DFT results

formula & symmetry & system & functional & remark & result & experiment \\
\hline
In3AsSb2 & Imm2 & at 1 GPa & PET-OMat-S (machine-learned potential) & - & lowest optical-branch frequency at the BZ center (negative for an imaginary mode) 38.72 1/cm & - \\
GeS & - & nanosheet, -2.4% biaxial strain in its plane & r2SCAN & - & conduction band minimum below the vacuum level 3.46 eV & - \\
ordered Cd0.5Zn0.5Te & P3m1 & at 1.5 GPa & PBEsol & - & volume 30.1 Å³/atom & - \\
Ti4CrC5 & R-3m & -1.5% biaxial strain in the (0001) plane & LDA & - & D(E) averaged from about 0.2 eV below to about 0.2 eV above EF 0.287 states/eV per atom; spin polarization around the Fermi energy 1.99 %; largest local spin magnetic moment μ_spin 0.111 μB & - \\
WMoN2I2 & P-6m2 & at 5 GPa & PBE+D3(BJ) & - & lattice constant a 3.097 Å; cell length c 11.00 Å; crystal density 10.20 g/cm^3; average nearest-neighbor distance ⟨dNN⟩ 2.433 Å; ⟨d⟩ from the I site to its 13 NNs 2.996 Å & - \\
BaGe & Cmcm & -2% uniaxial strain along [001] & PET-OMat-S (machine-learned potential) & - & volume 33.7 Å³/atom & unstrained BaGe (Cmcm): volume 32.45 Å³/atom (diffraction) \\
GeHfO3 & Pm-3m & - & r2SCAN & - & ΔEf -2.33 eV per atom & - \\
Cd3ZnS3Se & Imm2 & - & r2SCAN & - & volume 24.6 Å³/atom & - \\
TaW3 & Ama2 & - & PBE+SOC & - & ΔEf 0.05 eV per atom & - \\
InAlPAs & P3m1 & - & SevenNet-0 (machine-learned potential) & - & volume 24.8 Å³/atom & - \\
Sr2ZrTiO6 & P4/mmm & - & PBEsol & - & ΔEf -3.30 eV per atom & - \\
ordered W0.5Mo0.5O3 & - & nanosheet, +2% uniaxial strain in its plane, at right angles to a shortest lattice vector & PBE & doubtful & conduction band minimum below the vacuum level 7.24 eV & - \\